PBE run on Zn2SSe (P3m1) finished: volume = 21.8 Å³/atom
PBEsol run on rhombohedral Mg2GeSiO6 (R3, rhombohedral), -0.5% (0001) biaxial strain finished: volume = 9.3 Å³/atom
r2SCAN run on orthorhombic niobium pentoxide (Cmmm, orthorhombic), +2% [001] uniaxial strain finished: volume = 14.0 Å³/atom; vs experimental value: unstrained Nb2O5 (C2/c): volume = 11.91 Å³/atom (diffraction)
PBE run on orthorhombic TiTaAl4 (Imma, orthorhombic) finished: volume = 16.1 Å³/atom
PET-OMAD-S (machine-learned potential) run on tetragonal GaGe (I-4m2, tetragonal) finished: volume = 18.1 Å³/atom
PBE run on tetragonal HfTi3O8 (I-42m, tetragonal) finished: volume = 10.4 Å³/atom
r2SCAN run on ZrTi3N4 (Cmmm) finished: volume = 10.2 Å³/atom
EAM (force field) run on monoclinic CoPt2Ni (Cm, monoclinic) finished: volume = 12.7 Å³/atom